Calculated properties

rhombohedral BiFeO₃ [R3c] / DFT-PBE / heat of formation: -1.21 eV per atom
Co2SiO4 [Pnma] / MS2 / heat of formation: -1.79 eV per atom [experimental value: formation enthalpy -1412 kJ/mol (olivine, 298.15 K)]
RbSc(SeO₃)₂ [P6₃mc] / HSEsol / heat of formation: -1.86 eV per atom
antifluorite Na₂S / vdW-DF3-opt2 / heat of formation: -1.14 eV per atom [experimental value: formation enthalpy -364.8 kJ/mol, or -1.26 eV/atom (298 K)]
half-Heusler YNiSb / rev-vdW-DF2 / heat of formation: -0.93 eV per atom
Cs2HgSn3S8 [P212121] / LAK / heat of formation: -0.71 eV per atom
K₃Ta₂AsS₁₁ [Cc] / DFT (LDA) / heat of formation: -0.89 eV per atom
Pd₂ZrIn [Fm3̄m] / r2SCANh / heat of formation: -0.82 eV per atom
Tb₃Fe₅O₁₂ [Ia3̄d] / PBE+U / heat of formation: -2.52 eV per atom
InP / DFT-PBE / heat of formation: -0.24 eV per atom [experimental value: formation enthalpy -75 kJ/mol (298 K, thermochemical tables)]
langasite-type Sr₃Ga₃TaSi₂O₁₄ / r2SCAN+D3 / heat of formation: -2.96 eV per atom
perovskite TbScO₃ / optB86b-vdW / heat of formation: -3.77 eV per atom
LiSn₂As₂ [R3̄m] / BEEF-vdW / heat of formation: -0.24 eV per atom
C15 LuRh₂ [Fd3̄m] / PBE0 / heat of formation: -0.87 eV per atom
AgGaTe2 [I-42d] / MS2 / heat of formation: -0.24 eV per atom [experimental value: formation enthalpy -140.2 kJ/mol]
cubic ZrO₂ / optB86b-vdW / heat of formation: -3.60 eV per atom [experimental value: ZrO2 (baddeleyite, P21/c): formation enthalpy -1100.6 kJ/mol (298 K)]
α-AgGaO₂ / revPBE / heat of formation: -1.10 eV per atom
CsCl-type ScAl / r2SCAN+D4 / heat of formation: -0.47 eV per atom
orthorhombic PbBr₂ / PBE+D3 / heat of formation: -0.92 eV per atom [experimental value: formation enthalpy -66.6 kcal/mol (298 K)]
Ce₁₅B₈N₂₅ [R3̄c] / RPBE / heat of formation: -1.24 eV per atom
alpha-Li₃N / PBE+D3 / heat of formation: -0.49 eV per atom [experimental value: formation enthalpy -164.56 kJ/mol (298 K)]
β-GaS [P6₃/mmc] / optB86b-vdW / heat of formation: -0.68 eV per atom [experimental value: formation enthalpy -46.4 kcal/mol (298 K, combustion calorimetry)]
CsCl-type ScPt / BEEF-vdW, with its ensemble's spread / heat of formation: -1.21 eV per atom [experimental value: formation enthalpy -209.6 kJ/mol]
C54 TiSi₂ [Fddd] / r2SCAN-L / heat of formation: -0.42 eV per atom [experimental value: formation enthalpy -171 kJ/mol (solute-solvent drop calorimetry)]
UAs₂ [P4/nmm] / revPBE+D3 / heat of formation: -0.66 eV per atom [experimental value: formation enthalpy -252 kJ/mol (298 K)]
LaTe₃ [Cmcm] / vdW-DF2 / heat of formation: -1.05 eV per atom
tetragonal WSi₂ / DFT (r2SCAN) / heat of formation: -0.30 eV per atom [experimental value: formation enthalpy -94.1 kJ/mol, or -0.325 eV/atom (298 K)]
Ba₃InS₄Cl [I4/mcm] / r2SCAN+rVV10 / heat of formation: -2.14 eV per atom
AlN [F4̄3m] / AM05 / heat of formation: -1.33 eV per atom [experimental value: AlN (hexagonal, P63mc): formation enthalpy -318 kJ/mol (298.15 K)]
BaFeF4 [Cmc21] / DFT-PBEsol / heat of formation: -2.86 eV per atom
T′-phase Nd₂CuO₄ / r2SCAN+rVV10 / heat of formation: -2.88 eV per atom
lillianite Pb₃Bi₂S₆ / r2SCAN+rVV10 / heat of formation: -0.56 eV per atom